At the MACE-MPA-0 (machine-learned potential) level, BaSrHfSnO₆ (space group Pmmm, orthorhombic) shows a cell volume per atom of 14.4 A^3/atom. According to DFT-PBEsol, Ga₂Al₂SbPAs₂ (space group Aem2, orthorhombic) (-3% biaxial strain parallel to (010)) has a cell volume per atom of 22.6 A^3/atom. According to DFT-PBE, ScTi₆V (space group P6̄m2, hexagonal) has a cell volume per atom of 17.5 A^3/atom. According to RPBE, PtCoSi (space group Pm) (remark: doubtful) has a cell volume per atom of 13.4 A^3/atom. At the EAM (force field) level, CoFe (space group P6̄m2, hexagonal) shows a cell volume per atom of 11.3 A^3/atom. As measured, CoFe (Pm-3m) has a volume of 11.66 Å³/atom (diffraction). At the rev-vdW-DF2 level, ZrI₄ (zirconium tetraiodide) (space group P4̄3m, cubic) (-2% biaxial strain parallel to (001)) shows a cell volume per atom of 45.2 A^3/atom. At the WC level, ordered AlP₀.₅Sb₀.₅ (space group P4/mmm, tetragonal) shows a cell volume per atom of 19.8 A^3/atom. At the CHGNet 0.3.0 (machine-learned potential) level, Pb₅C₄Ge (space group P3m1, trigonal) (pressurized to 1 GPa) (remark: doubtful: it relaxed to a cell whose proportions differ from the given one's by over 8%) shows a cell volume per atom of 20.8 A^3/atom. According to DFT (r2SCAN), ordered Hf₀.₂₅Ti₀.₇₅O₂ (space group P2, monoclinic) (+3% biaxial strain parallel to (001)) has a cell volume per atom of 11.1 A^3/atom. According to LAK, ordered GeSe₀.₅Te₀.₅ (space group P4/mmm, tetragonal) (pressurized to 1.5 GPa) has a cell volume per atom of 25.5 A^3/atom. At the PET-OMat-S (machine-learned potential) level, NbMnSi (space group P-62m) shows a cell volume per atom of 14.0 A^3/atom. Measurements on it find a volume of 14.07 Å³/atom (diffraction). According to CHGNet 0.3.0 (machine-learned potential), rutile HfO2 (space group P42/mnm) has a cell volume per atom of 12.7 A^3/atom. As measured, HfO2 (P21/c) has a volume of 11.53 Å³/atom (diffraction).